{"compound": "(0 0 1) La5Ni2Cu5 surface", "space_group": "C2/m, No. 12", "system": "without spin polarization", "method": "DFT (r2SCAN)", "E_surf [J m⁻²]": 1.0}
{"compound": "MgZn3Te4", "space_group": "I-42m, No. 121", "method": "an optimally tuned hybrid with spin-orbit coupling", "theoretical band gap Eg [eV]": 2.6, "experiment": "MgZn3Te4 (alloy, F-43m): band gap 2.4 eV (UV-vis-NIR transmittance)"}
{"compound": "CaMnO3", "space_group": "Pnma, No. 62", "method": "r2SCAN+U+rVV10", "density [g/cm3]": 4.64, "formation energy with respect to competing phases [meV/atom]": -2}
{"compound": "reidite (ZrSiO4)", "space_group": "I41/a, No. 88", "method": "DFT (r2SCAN)", "remark": "without LO-TO splitting", "highest Γ-point phonon frequency [cm^-1]": 890, "experiment": "highest zone-centre phonon 887 cm⁻¹ (298 K, Raman)"}
{"compound": "Co2Ga3", "space_group": "P-3m1, No. 164", "method": "DFT (LDA)", "density [g/cm3]": 8.46, "formation energy with respect to competing phases [meV/atom]": 23, "total density of states (TDOS) at EF [per eV per atom]": 0.89}
{"compound": "Sc2InC MAX phase", "method": "r2SCAN, intrinsic part, bands filled at 300 K", "collinear spin Hall conductivity from r2SCAN with spins parallel to the spin current [ħ/e S/cm]": 63, "spin Hall conductivity (r2SCAN) [ħ/e S/cm]": 29}
{"compound": "Sr2TaN3", "space_group": "C2/c, No. 15", "method": "r2SCAN with the gap of HSE06, with independent particles", "max. principal optical refractive index extrapolated to zero photon energy": 2.32, "WDD single-effective-oscillator energy Eo [eV]": 6.7}
{"compound": "Fe13Ga3", "space_group": "Amm2, No. 38", "method": "DFT (r2SCAN)", "shear modulus G [GPa]": 63, "elastic modulus [GPa]": 166}
{"compound": "L12 CoPt3", "method": "DFT (r2SCAN)", "magnetization M [Bohr magnetons per atom]": 0.8, "experiment": "saturation moment per atom 0.7 μB"}
{"compound": "CdZnGe2P4", "space_group": "I-4", "method": "DD-r2SCANH with spin-orbit coupling", "theoretical band gap Eg [eV]": 1.8}
{"compound": "Sr6SnO8", "space_group": "Fm-3m", "method": "HSE06, with a core hole", "spread of O 1s binding energies across sites (HSE06) [eV]": 0.05}
{"compound": "Fe2CoAl", "space_group": "P4/nmm", "method": "DFT (r2SCAN)", "volume per atom [Å³/atom]": 12}
{"compound": "GaAlN2", "space_group": "Pna21, No. 33", "system": "temperature: 600, bands: hse06, carriers: holes, doping: 19", "method": "perturbation theory (r2SCAN)", "electronic dielectric constant supplied to AMSET": 4.8}
{"compound": "LaReN3", "space_group": "R-3c, No. 167", "method": "DFT (r2SCAN)", "difference in %R between polarizations (λ = 633 nm) [points]": 1}
{"compound": "HfZrSeS5", "space_group": "Pm", "method": "r2SCAN+D4", "bulk modulus B [GPa]": 38}
{"compound": "rhombohedral perovskite LaCuO3", "method": "Meep, on r2SCAN+U with the gap of HSE06", "wire-grid polarization extinction ratio (PER) at 365 nm [dB]": 19.6, "transmittance of the wire-grid polarizer at 365 nm [%]": 63}
{"compound": "(1 1 2) BaAgGa6 surface", "space_group": "P4/mmm, No. 123", "method": "DFT (r2SCAN)", "WF [eV]": 3.9}
{"compound": "Cd2SnSiP4", "space_group": "I-4", "method": "r2SCAN+rVV10", "bulk modulus B [GPa]": 76}
{"compound": "Nb4BeC2", "space_group": "Cmcm, No. 63", "method": "DFT (r2SCAN)", "London magnetic penetration depth of the defect-free crystal (r2SCAN plus any SOC correction) [nm]": 76, "r2SCAN superconducting coherence length in the clean limit, including any spin-orbit correction [nm]": 2195, "r2SCAN λ⟨ω²⟩ with spin-orbit correction where applied [meV²]": 534, "logarithmic moment ω_log of the Eliashberg spectral function at the r2SCAN level, after any spin-orbit correction [meV]": 26.8}
{"compound": "(1 1 1) B2 ScPt surface", "space_group": "Pm-3m, No. 221", "method": "DFT (r2SCAN)", "E_surf [J m⁻²]": 1.5}
{"compound": "Ag2GeS3", "space_group": "Cmc21, No. 36", "method": "DFT (r2SCAN)", "optical dielectric constant calculated with r2SCAN": 7.19}
{"compound": "Hf3PdC", "space_group": "Cmcm, No. 63", "method": "DFT (r2SCAN)", "remark": "without scattering by electrons; metallic, and in good metals electrons carry most of the heat; the lattice part leaves out scattering by electrons, so may be too high", "lattice thermal conductivity along the a axis at room temperature from the Boltzmann transport equation with r2SCAN [W/m-K]": 10.27, "lattice thermal conductivity along the b axis at room temperature (BTE, r2SCAN) [W/m-K]": 4.72, "κph ∥ c (300 K, BTE, r2SCAN) [W/m-K]": 7.83, "κL (avg., isotopically pure, 300 K, r2SCAN-BTE) [W/m-K]": 7.88, "lattice thermal conductivity along the most conductive direction at room temperature (BTE, r2SCAN) [W/m-K]": 10.27}
{"compound": "AgTaWO6", "space_group": "R3", "method": "the RPA on formation and cohesion (on r2SCAN's orbitals)", "RPA energy of formation ΔEf [eV/atom]": -2.15, "cohesive energy E_coh from ACFDT-RPA [eV/atom]": 5.92}
{"compound": "Fe8O9", "space_group": "P-1, No. 2", "method": "r2SCAN+U", "remark": "without scattering by spins", "κph,a (300 K, r2SCAN+U BTE) [W/m-K]": 3.95, "lattice thermal conductivity along the b axis at room temperature (BTE, r2SCAN+U) [W/m-K]": 4.21, "phonon thermal conductivity in the c direction at room temperature from the BTE with r2SCAN+U force constants [W/m-K]": 4.00, "phonon thermal conductivity κph in the direction where it is highest, from the Boltzmann equation with r2SCAN+U at room temperature [W/m-K]": 4.41, "r2SCAN+U BTE mean phonon thermal conductivity at room temperature neglecting phonon-isotope scattering [W/m-K]": 4.10}
{"compound": "PdTe2", "space_group": "P-3m1, No. 164", "method": "Ziman's formula (on r2SCAN's electron-phonon coupling, with PBEsol's spin-orbit correction)", "r2SCAN phonon-limited temperature coefficient of resistivity α at room temperature with any correction for spin-orbit coupling [% per K]": 0.345}
{"compound": "SrZr4(AsO4)6", "space_group": "R-3, No. 148", "method": "Slack's formula on r2SCAN's elastic constants", "Slack-model lattice thermal conductivity κL at room temperature [W/m-K]": 3.6}
{"compound": "2H-AgGaO2", "method": "phonons at Γ and the response to a field (r2SCAN)", "ε_static as supplied to AMSET": 10.6, "effective polar optical phonon energy [meV]": 64}
{"compound": "LaEr2Si4", "space_group": "Immm", "system": "(112) surface", "method": "DFT (r2SCAN)", "E_surf [J m⁻²]": 1.1}
{"compound": "Sc3Te2S2", "space_group": "C2/m, No. 12", "method": "the Boltzmann equation for a metal (r2SCAN, scaled by Ziman's formula, with PBEsol's spin-orbit correction)", "electrical resistivity due to phonon scattering at 77 K in the Ziman approximation, using r2SCAN with any correction for spin-orbit interaction [μΩ-cm]": 5.64}
{"compound": "spinel MnGa2O4", "method": "DFT (r2SCAN)", "volume per atom [Å³/atom]": 11}
{"compound": "Li2SnSe3", "space_group": "Cc, No. 9", "method": "Boltzmann equation in r2SCAN", "coherence fraction κC/(κP + κC) at room temperature from r2SCAN BTE calculations [%]": 2.82, "ratio of maximum to minimum directional lattice thermal conductivity at room temperature from the Boltzmann transport equation with the r2SCAN functional": 1.60, "300 K lattice thermal conductivity (LTC) in the lowest-κ direction from r2SCAN Boltzmann transport calculations [W/m-K]": 2.52, "mean ratio of phonon line width to phonon frequency at room temperature (DFT-BTE, r2SCAN) [%]": 1.78, "mean κ_lat at room temperature obtained by solving the phonon Boltzmann equation with r2SCAN force constants [W/m-K]": 3.06}
{"compound": "rhombohedral Sb", "method": "r2SCAN+D4", "shear modulus G [GPa]": 26, "elastic modulus [GPa]": 64, "experiment": "shear modulus 20.4 GPa, Young's modulus 77.9 GPa (as-cast)"}